DFT results

| formula | symmetry | functional | remark | result | measured |
|---|---|---|---|---|---|
| α-PbO | - | rev-vdW-DF2 | - | volume 20.5 Å³/atom | volume 19.84 Å³/atom (diffraction) |
| Ni2SbPS6 | P31m | optB88-vdW | doubtful: the moment doesn't fit the electron count, so bands are partly filled on this k-mesh | largest spin moment on one atom 0.499 μB | - |